Computed values

PET-OMat-S (machine-learned potential) predicts that a neutral molybdenum-on-aluminum antisite defect (Mo_Al) (next to 7 Al, 3 Cu and 2 Mo) in Al₈CuMoTa (#8) (33-atom cell, μi = μi(pure element)) has a defect formation energy of 0.7 eV.
rev-vdW-DF2 gives a two-dimensional structure of 1T'-Te₂W (#11) (layer count 4) a density of states within about 0.2 eV of the Fermi level of 0.196 states/eV per atom.
DFT-HSE06 predicts that a thin (001)-oriented layer of CaRhSn₂ (≈15-Å-thick layer) (remark: doubtful) has a density of states within about 0.2 eV of the Fermi level of 0.347 states/eV per atom.
mBEEF predicts that a neutral platinum-on-tin antisite defect (Pt_Sn) in MgPtSn (#216) (24-atom cell, μi = μi(pure element)) (remark: doubtful: it includes the strain energy of another functional's geometry) has a defect formation energy of 1.5 eV.
DFT-HSE06 gives the α-P₄Ru(010) surface (#14) (9.3 Å thin film) an electron affinity of 4.5 eV.
r2SCAN+rVV10 predicts that ruthenium on the cobalt site (Ru_Co) in CoGeTa (#216) (1 out of 8) has a substitution energy of 1.3 eV.
TASK predicts that the AlCaHSi(11-20) surface (#156) (6.2 Å thin film) has an electron affinity of 3.2 eV.
DFT-r2SCAN predicts that a neutral cerium-on-gallium antisite defect (Ce_Ga) (next to 5 Ga) in CeGa₆Pd (#123) (32-atom supercell) has a largest spin moment on one atom of 0.910 μB.
BEEF-vdW predicts that phosphorus on the oxygen site (P_O) (4-fold site) in perovskite GaO₃Y (1 out of 24) (remark: doubtful: it includes the strain energy of another functional's geometry) has a substitution energy of 7.3 eV.
DFT-HSE06 predicts that La substituting for Ba in Ba6IrPt2 (R-3) (1 in 24) has a substitution energy of -0.5 eV.
r2SCAN+rVV10 predicts that Mo₂S₈TaZr (#187) has a lattice constant a of 3.307 Å and a lattice constant c of 24.71 Å.
HISS gives barium on the cesium site (Ba_Cs) in CoCs₂FS₂ (#164) (1 out of 8) a calculated gap between filled and empty levels of 2.182 eV, a net spin moment of the cell of 3 μB and a largest spin moment on one atom of 2.693 μB.
DFT-r2SCAN gives the AlCaF₆(001) surface (#225) (4.0 Å thin film) a calculated band gap of 0.0 eV.
DFT-r2SCAN predicts that the (100) surface of YHOSe (P21/m) (10.3 Å film) has an electron affinity of 2.8 eV.
v2-sregTM gives InMgNi₂ (#194) a density of states within about 0.2 eV of the Fermi level of 0.612 states/eV per atom.
PET-OMat-S (machine-learned potential) predicts that gold on the mercury site (Au_Hg) in F₆HgNa₃ (#146) (1 out of 4) has a substitution energy of -0.2 eV.
DFT-HSE06 gives a substitutional vanadium atom in Ge (#164) (1 out of 36) (remark: doubtful: it includes the strain energy of another functional's geometry) a substitution energy of 1.6 eV.
SCAN0 predicts that arsenic on the sulfur site (As_S) (4-fold site) in Bi₂Br₂MgMnS₄ (#12) (1 out of 12) (remark: not the ground state) has a calculated gap between filled and empty levels of 1.479 eV, a net spin moment of the cell of 14 μB and a largest spin moment on one atom of 4.554 μB.
DFT-HSE06 gives the AsPSc₂(11-20) surface (#194) (7.5 Å thin film) (remark: doubtful: this k-mesh is coarse for a metal) an ionization potential of 4.5 eV.
HISS gives NiTeO (P4/nmm) (remark: doubtful: it relaxed to a cell whose proportions differ from the given one's by over 8%) a density of states within about 0.4 eV of the Fermi level of 0.106 states/eV per atom.
DFT-r2SCAN gives Ruddlesden-Popper Ba₂O₄Zr (#139) a volume of 17 Å³ per atom. Experimentally, Ba2O4Zr (I4/mmm) has a volume of 17.16 Å³/atom (diffraction).
HISS gives the Al₃V₄(100) surface (#139) (6.2 Å thin film) a work function of 3.4 eV.
DFT-PBEsol gives the Al₅As₂P₃(100) surface (#5) (17.6 Å thin film) a surface energy of 1.5 J/m².
SevenNet-0 (machine-learned potential) predicts that P₂SbSn₄ (#166) has a bulk modulus of 38 GPa.